La$_3$YPd$_4$O$_{10}$ (space group Pm)
functional: r2SCAN
highest zone-center phonon frequency of the computed cell: 584.4 cm⁻¹
ΔH$_{mix}$ relative to La$_2$Pd$_2$O$_5$ (P42/m) and Y$_2$Pd$_2$O$_5$ (P42/m): 5.889 meV atom⁻¹

O1-nickel(IV) oxide (space group P$\bar{3}$m1), -0.8% strain applied along the [1$\bar{1}$00] axis
functional: LDA
remark: doubtful: it relaxed to a cell whose proportions differ from the given one's by over 8%
strain energy: 0.652 meV atom⁻¹
uniaxial tensile stress (negative in compression): -2.793 GPa

CdZn₃TeSSe₂ (space group Amm2, no. 38)
functional: HSE06
calculated direct gap E$_g$,dir: 0.974 eV

sphalerite (zinc monosulfide), -2% (110) biaxial strain
functional: r2SCAN
average volume per atom: 19.1 Å^3/atom
measured: unstrained ZnS (F-43m): volume = 19.78 Å³/atom (diffraction)

Ni$_2$SnPbO$_6$ (space group R3)
functional: rev-vdW-DF2+U
magnetization M: 0.40 μ_B/atom

Mg3ZnO4 (space group Pmm2)
functional: PBEsol
calculated band gap: 1.79 eV

TiSiC$_2$ (space group Pmc2$_1$)
functional: PBEsol
remark: doubtful: it relaxed to a cell whose proportions differ from the given one's by over 8%; without LO-TO splitting
highest Γ-point phonon frequency: 838 cm⁻¹

Pb$_5$S$_4$Te (space group R$\bar{3}$m)
functional: PBEsol
wavenumber of the lowest-lying optical phonon at the Brillouin zone centre (negative if imaginary): 31.15 cm⁻¹